Computed values

Pt3Te2Se4 in C2/m, monoclinic / a Pourbaix diagram / fraction of non-O, non-H atoms dissolved or released as gas at pH 1 and 0.8 V 67 % / volume of O-bearing solid corrosion products normalized to the volume of material consumed (pH 1, 0.8 V) 0.0 / energy above the Pourbaix hull at pH = 1 and E = 0.8 V 0.33 eV/atom
ScSn2NbO6 in P-31c, trigonal / HSE / theoretical band gap 2.2 eV
Cs2PbBrF5 in I4mm / r2SCAN+rVV10 / atomic volume 23 Å^3/atom
C15 ZrW2 / GGA-PBE / atomic volume 19 Å^3/atom [observed: volume = 18.40 Å³/atom (diffraction)]
KSrWMoO6 in F-43m, cubic / r2SCAN+U / largest site-resolved magnetic moment 1.57 μ_B / Js 0.00 T / ferromagnetic stabilization energy relative to the lowest competing magnetic order -106 meV per magnetic atom
K2NbSbO6 in Fm-3m, cubic / GGA-PBE / modulus of elasticity in shear 112 GPa / elastic modulus 273 GPa
ThMn2Al2 in I4/mmm, tetragonal / r²SCAN / largest site-resolved magnetic moment 3.41 μ_B / Js 0.00 T / magnitude of the spin polarisation of the Fermi-level density of states 0.0 % / ferromagnetic stabilization energy relative to the lowest competing magnetic order -160.7 meV per magnetic atom
Na2CdSn in P63/mmc, hexagonal / GGA-PBE / density 4.07 g/cm³ / decomposition energy (negative if stable) -44 meV per atom / cohesive energy 1.74 eV/atom / density of states at the Fermi energy 0.08 per eV per atom
Li7Al12 in F-43m / r²SCAN / largest site-resolved magnetic moment 0.08 μ_B / Js 0.02 T / magnitude of the spin polarisation of the Fermi-level density of states 3 % / ferromagnetic stabilization energy relative to the lowest competing magnetic order 40.6 meV per magnetic atom
Ba2Co2O5 in Cc, monoclinic / r2SCAN+U / density 5.53 g/cm³
Mn2CrHf2N5 in R3m, rhombohedral / HSE06+D3 / theoretical minimum vertical gap between the valence and conduction bands 2.35 eV / density 8.58 g/cm³
Ag3Au5S4 in P1, triclinic / r2SCAN+rVV10 / formation energy from the elements -0.1 eV/atom
NbFeSb in P63mc / r²SCAN / magnetic moment per atom 0.0 Bohr magnetons per atom
Mg5Ni3Mn4O7 in P4/mmm, tetragonal / r²SCAN / atomic volume 10 Å^3/atom
AgBiPo2 in Pnma / HSE / theoretical minimum vertical gap between the valence and conduction bands 0.43 eV
Cr2VS4 in C2/m, monoclinic / r²SCAN / atomic volume 17 Å^3/atom